Calculated properties

Calculations on Cu2La3Sn3 [Cmcm] with DFT-r2SCAN yield a formation energy from the elements of -0.68 eV atom⁻¹. With DFT-r2SCAN, we obtain for zircon-type LuO4V [I41/amd] a formation energy from the elements of -3.25 eV atom⁻¹. Calculations on Ti2VO6 [P42/mnm] with r²SCAN+U yield a formation energy from the elements of -3.00 eV atom⁻¹. Calculations on GeInTe3 [P-31m] with rev-vdW-DF2 yield a formation energy from the elements of -0.16 eV atom⁻¹. With DFT-HSE06, we obtain for pyrochlore Y2Ge2O7 [Fd-3m] a formation energy from the elements of -2.71 eV atom⁻¹. Calculations on alpha-Zr with DFT-r2SCAN yield a formation energy from the elements of 0.01 eV atom⁻¹. Calculations on Ge3Zr5 [P63/mcm] with DFT-r2SCAN yield a formation energy from the elements of -0.88 eV atom⁻¹. Calculations on AsPSr3 [P21/c] with DFT-r2SCAN yield a formation energy from the elements of -1.28 eV atom⁻¹. With r²SCAN+rVV10, we obtain for Na3VOS3 [Pnma] a formation energy from the elements of -1.57 eV atom⁻¹. Calculations on CaCd2Te3 [Cc] with r²SCAN+rVV10 yield a formation energy from the elements of -0.85 eV atom⁻¹. Calculations on CaLaN4 [I41/amd] with DFT-r2SCAN yield a formation energy from the elements of -0.79 eV atom⁻¹. Calculations on K3SiTe3 [C2/m] with r²SCAN+rVV10 yield a formation energy from the elements of -0.97 eV atom⁻¹. Calculations on Ag2GaAlTe4 [I-4] with DFT-HSE06 yield a formation energy from the elements of -0.45 eV atom⁻¹. With DFT-PBEsol, we obtain for BaLaNb2O6 [P4/mmm] a formation energy from the elements of -2.90 eV atom⁻¹. With revTPSS, we obtain for Ag3Al5Ba [Cmcm] a formation energy from the elements of -0.15 eV atom⁻¹. Calculations on HfNTi [Pmn21] with DFT-r2SCAN yield a formation energy from the elements of -1.36 eV atom⁻¹. Calculations on TcZr2 [Cmcm] with DFT-r2SCAN yield a formation energy from the elements of -0.31 eV atom⁻¹. Calculations on alpha-AlH6Li3 with DFT-HSE06 yield a formation energy from the elements of -0.32 eV atom⁻¹. As measured, it has a formation enthalpy of -298.5 kJ/mol (least negative of the experimental literature values in a review). Calculations on AgMg3 [P63/mmc] with DFT-r2SCAN yield a formation energy from the elements of -0.11 eV atom⁻¹. Calculations on Ho3InN [Pm-3m] with DFT-r2SCAN yield a formation energy from the elements of -1.21 eV atom⁻¹. With DFT-r2SCAN, we obtain for As2O6Pd [P-31m] a formation energy from the elements of -1.09 eV atom⁻¹. Calculations on GeN2Zr3 [P63/mmc] with DFT-r2SCAN yield a formation energy from the elements of -1.49 eV atom⁻¹. With DFT-r2SCAN, we obtain for CN2O2Y2 [P-3m1] a formation energy from the elements of -2.40 eV atom⁻¹. Calculations on Hf3Sn [Cmcm] with DFT-r2SCAN yield a formation energy from the elements of -0.26 eV atom⁻¹.